Calculated properties

| crystal | space group | experimental value | method | remark | result |
|---|---|---|---|---|---|
| CuCaRbH4 | P2_1/m, #11 | - | r²SCAN | - | hole effective mass perpendicular to the ab plane 1.7 m0; b-axis hole effective mass 3.0 m0; hole effective mass along a 4.5 m0 |
| In4AgPt3Ba2 | P-4m2, #115 | - | r²SCAN | - | Bader volume averaged over Ba sites 26.5 Å³; Bader volume averaged over Pt sites 29.5 Å³; Bader volume averaged over Ag sites 23.2 Å³; Bader volume averaged over In sites 21.4 Å³ |
| α-EuB3O6 | - | - | r²SCAN | elastically unstable | C44 74.6 GPa; C55 89.8 GPa; C66 17.0 GPa; C15 33.0 GPa; C25 16.3 GPa; C35 33.2 GPa |
| RuEuB | P4/nmm, #129 | - | r²SCAN+rVV10 | - | maximum ρλ over the transport axes 112 ×10⁻¹⁶ Ω m²; charge-current spin polarization Pj -13 % |
| Al3Pt5La2 | Ibam, #72 | - | r²SCAN | - | ε2 at 0.5 eV excluding the intraband (Drude) term 91; ε2 at 0.75 eV excluding the intraband (Drude) term 59; ε2 at 1 eV excluding the intraband (Drude) term 42; ε2 at 1.25 eV excluding the intraband (Drude) term 29; ε2 at 1.5 eV excluding the intraband (Drude) term 23; ε2 at 2 eV excluding the intraband (Drude) term 14 |
| Cd2CuRb3F9 | C2/m, #12 | - | HSE | - | calculated band gap Eg 4.04 eV |
| Au3AlBi2 | Pm | - | r²SCAN | - | n(Au 5d) per atom summed over filled states 9.6; DOS-weighted average of E − EF over occupied Au 5d states -4.98 eV; n(Al 3p) per atom summed over filled states 2.2; DOS-weighted average of E − EF over occupied Al 3p states -4.10 eV; n(Bi 6s) per atom summed over filled states 1.9; DOS-weighted average of E − EF over occupied Bi 6s states -10.91 eV |
| NiTa2B2 | P4/mbm, #127 | - | r²SCAN | - | Bader volume averaged over Ta sites 12.2 Å³; Bader volume averaged over Ni sites 11.7 Å³; Bader volume averaged over B sites 9.8 Å³ |
| SrPdBN | P4/nmm | - | r²SCAN | - | magnitude of CQ(B) 2.74 MHz; highest B NQR frequency 1.37 MHz; Vzz at the N nucleus -3.55 ×10²¹ V/m²; asymmetry parameter of the electric field gradient at N 0.00; magnitude of CQ(N) 1.75 MHz; highest N NQR frequency 1.32 MHz |
| KBaI2Br | Cmcm | - | r²SCAN+rVV10 | - | average volume per atom 43.2 Å^3/atom |
| In2Cu9Ti | R-3m, #166 | - | r²SCAN | - | Ti-3d N(EF) per eV per Ti atom 1.72; Cu-3d N(EF) per eV per Cu atom 0.12; In-5s N(EF) per eV per In atom 0.066; In-5p N(EF) per eV per In atom 0.46 |
| Rh2TiMg | P4/mmm, #123 | - | r²SCAN | - | maximum ρλ over the transport axes 52.8 ×10⁻¹⁶ Ω m² |
| NiPd3Ga | C2/m | - | r²SCAN | - | Ni–Ni nearest-neighbor distance 2.42 angstrom; shortest Pd–Ga distance 2.54 angstrom |
| RbHgGeSe3 | C2/m | - | r²SCAN+rVV10 | - | Bader volume averaged over Rb sites 28.1 Å³; Bader volume averaged over Hg sites 28.5 Å³; Bader volume averaged over Ge sites 17.2 Å³; Bader volume averaged over Se sites 35.4 Å³ |
| FeV2 | I4/mmm, #139 | - | r²SCAN | - | E_f -0.09 eV atom⁻¹ |
| WTl2I2Cl4 | C2/m, #12 | - | r²SCAN+U+rVV10 | - | n(Tl 6s) per atom summed over filled states 2.0; VBM-referenced center of mass of the occupied Tl 6s partial DOS -3.97 eV; n(Tl 6p) per atom summed over filled states 0.8; n(W 5d) per atom summed over filled states 4.3; n(I 5p) per atom summed over filled states 5.2; VBM-referenced center of mass of the occupied I 5p partial DOS -1.65 eV |
| SnSc4GeC | Cmcm, #63 | - | r²SCAN | - | n(Sc 3d) per atom summed over filled states 1.7; DOS-weighted average of E − EF over occupied Sc 3d states -2.39 eV; n(Sn 5s) per atom summed over filled states 1.4; DOS-weighted average of E − EF over occupied Sn 5s states -7.73 eV; n(Sn 5p) per atom summed over filled states 3.4; DOS-weighted average of E − EF over occupied Sn 5p states -2.24 eV |
| Sc4Sb2AsSe | P2/m | - | r²SCAN | - | n(As 4s) per atom summed over filled states 1.6; DOS-weighted average of E − EF over occupied As 4s states -11.48 eV; n(As 4p) per atom summed over filled states 4.1; DOS-weighted average of E − EF over occupied As 4p states -3.30 eV; n(Se 4p) per atom summed over filled states 4.8; DOS-weighted average of E − EF over occupied Se 4p states -4.89 eV |
| alpha-ZnP2O6 | - | ZnP2O6 (phase not stated): formation enthalpy -497.9 kcal/mol (single crystal, 298.15 K) | r²SCAN | - | E_f -2.22 eV atom⁻¹ |
| MgPt6Sb | P4/mmm | - | r²SCAN | - | spectral reflectance R(λ) at 450 nm 60 %; spectral reflectance R(λ) at 550 nm 60 %; spectral reflectance R(λ) at 633 nm 60 %; spectral reflectance R(λ) at 650 nm 60 % |
| PdBaCl4 | Pbcn, #60 | volume 27.02 Å³/atom (diffraction) | r²SCAN+rVV10 | - | average volume per atom 26.5 Å^3/atom |
| chalcopyrite SnMgSb2 | - | - | r²SCAN+rVV10 | - | E_f -0.19 eV atom⁻¹ |
| CuSrAs2 | P4/nmm, #129 | - | r²SCAN | - | Bader volume averaged over Sr sites 18.9 Å³; Bader volume averaged over Cu sites 13.5 Å³; Bader volume averaged over As sites 27.1 Å³ |
| Ir5MoSc2B2 | P4/mbm, #127 | - | r²SCAN | - | n(Sc 3d) per atom summed over filled states 1.8; DOS-weighted average of E − EF over occupied Sc 3d states -3.42 eV; n(Mo 4d) per atom summed over filled states 5.2; DOS-weighted average of E − EF over occupied Mo 4d states -3.35 eV; n(Ir 5d) per atom summed over filled states 7.9; DOS-weighted average of E − EF over occupied Ir 5d states -4.02 eV |